| compound | space group | measured | theory | heat of formation [eV atom⁻¹] |
|---|---|---|---|---|
| ScTa2Al4 | I4/mmm, #139 | - | r2SCAN | -0.39 |
| orthorhombic diiron phosphide | - | Fe2P (P-62m): formation enthalpy = -163 kJ/mol (298 K) | r2SCAN | -0.32 |
| AgBiS2 | Pnma | AgBiS2 (phase not stated): formation enthalpy = -118.6 kJ/mol (298 K, EMF) | r2SCAN+rVV10 | -0.29 |
| Cu2Al2TeS3 | C2, #5 | - | r2SCAN | -0.79 |
| Ta2WRu | Fm-3m, #225 | - | r2SCAN | -0.32 |
| Sr2Bi2Se5 | P-3m1 | - | r2SCAN+rVV10 | -1.27 |
| Sc3Mg3In2 | Pm, #6 | - | r2SCAN+rVV10 | -0.31 |
| alpha-trisilicon tetranitride | - | formation enthalpy = -828.9 kJ/mol, or -1.227 eV/atom (α) | SCAN | -1.29 |
| Rh5GeSi2 | P2/m, #10 | - | r2SCAN | -0.68 |
| tetragonal barium titanium oxide | P4mm, #99 | formation enthalpy = -397.6 kcal/mol (298 K) | r2SCAN | -3.41 |
| Na3Ba7Pt2 | Cmmm | - | r2SCAN | -0.38 |
| Ruddlesden-Popper distrontium titanate | - | formation enthalpy = -2288 kJ/mol (298 K, Kubaschewski's thermochemical tables) | HSE06 | -3.16 |
| rocksalt sodium hydride | - | formation enthalpy = -56.9 kJ/mol (rock salt (B1), 298 K) | r2SCAN | -0.29 |
| In17AlMo3O36 | P1, #1 | - | HSE06 | -1.71 |
| Pt3In2Bi | Cmcm, #63 | - | r2SCAN+rVV10 | -0.49 |
| Ti4C3N | Pm-3m, #221 | - | r2SCAN | -1.26 |
| TaVO5 | Pnma | - | r2SCAN | -2.84 |
| Co2PdNb4S12 | C2/m, #12 | - | r2SCAN | -0.97 |
| Y12Bi3NbO28 | C2/m, #12 | - | r2SCANh | -3.16 |
| La2SI2 | R-3m, #166 | - | r2SCAN+rVV10 | -2.02 |
| ZrSn4O10 | P-1, #2 | - | HSE06 | -2.04 |
| Li8Au | I4/mmm, #139 | - | r2SCAN | -0.17 |
| Hf3Bi2Sb | Cmcm, #63 | - | r2SCAN | -0.39 |
| copper thiochromite | Fd-3m, #227 | - | r2SCAN | -0.89 |
| Rb16K7CuRh8Cl48 | Cm, #8 | - | PBEsol | -1.48 |
| MoSi2-type TaNi2 | - | - | r2SCAN+rVV10 | -0.32 |
| ZrIr | Cmcm, #63 | - | r2SCAN | -0.97 |
| SrAu2As4 | Fddd, #70 | - | r2SCAN | -0.44 |
| TiRh2Cu | P4/mmm | - | r2SCAN | -0.58 |
| τ-Sc2Ni21B6 | - | - | r2SCAN | -0.36 |
| Ca12HfTi11(BO3)24 | P-1, #2 | - | r2SCAN | -3.06 |
| ThCr2Si2-type LaNi2As2 | - | - | r2SCAN | -0.90 |